Q: What does r2SCAN give for benitoite-type BaTiSi₃O₉ (remark: without LO-TO splitting)?
A: The top optical phonon is 1135 cm-1.

Task: estimate the HSE06 result for triclinic Cs1 H4 O5 Sb1 in No. 2 (remark: without LO-TO splitting).
Answer: top optical phonon 3724 cm-1

Task: estimate the r2SCAN result for triclinic I5 Li1 Zn1 in No. 1 (remark: without LO-TO splitting).
Answer: top optical phonon 243 cm-1

Task: estimate the r2SCAN+rVV10 result for orthorhombic Br1 Ge1 I1 in No. 62 (remark: without LO-TO splitting).
Answer: top optical phonon 182 cm-1

Task: estimate the r2SCAN+rVV10 result for triclinic Be1 Bi1 F5 in No. 1 (remark: without LO-TO splitting).
Answer: top optical phonon 834 cm-1

Q: What does r2SCAN+rVV10 give for monoclinic B2 C2 O11 Ta2 in No. 8 (remark: without LO-TO splitting)?
A: The top optical phonon is 1741 cm-1.

Q: What does r2SCAN+rVV10 give for BiGaSe3 in Cm (remark: without LO-TO splitting)?
A: The top optical phonon is 273 cm-1.

Q: What does r2SCAN give for RbNaMg2F6 in Pmc21 (remark: without LO-TO splitting)?
A: The top optical phonon is 545 cm-1.

Task: estimate the r2SCAN result for trigonal Bi2 Ca3 in No. 164 (remark: without LO-TO splitting).
Answer: top optical phonon 184 cm-1

Task: estimate the r2SCAN+rVV10 result for monoclinic B1 Be3 F16 K4 Li3 in No. 9 (remark: without LO-TO splitting).
Answer: top optical phonon 1088 cm-1

Q: What does r2SCAN+rVV10 give for Cs3BiCl6 in Fm-3m (remark: without LO-TO splitting)?
A: The top optical phonon is 285 cm-1.

Q: What does r2SCAN give for CaLa4Ti4O15 in P-3c1 (remark: without LO-TO splitting)?
A: The top optical phonon is 780 cm-1.

Q: What does r2SCAN give for monoclinic Hg2 K1 Sc1 Te4 in No. 12 (remark: without LO-TO splitting)?
A: The top optical phonon is 214 cm-1.

Measurements on Cl4 K2 Pd1 (P4/mmm) find a highest zone-centre phonon of 332 cm⁻¹ (powder, far-infrared spectrum).
Q: What does r2SCAN+rVV10 give for tetragonal Cl4 K2 Pd1 in No. 123 (remark: without LO-TO splitting)?
A: The top optical phonon is 326 cm-1.

Task: estimate the r2SCAN result for orthorhombic O4 Re1 Tl1 in No. 62 (remark: without LO-TO splitting).
Answer: top optical phonon 994 cm-1

Q: What does r2SCAN+rVV10 give for monoclinic B1 Be2 Cl1 O5 in No. 5 (remark: without LO-TO splitting)?
A: The top optical phonon is 1314 cm-1.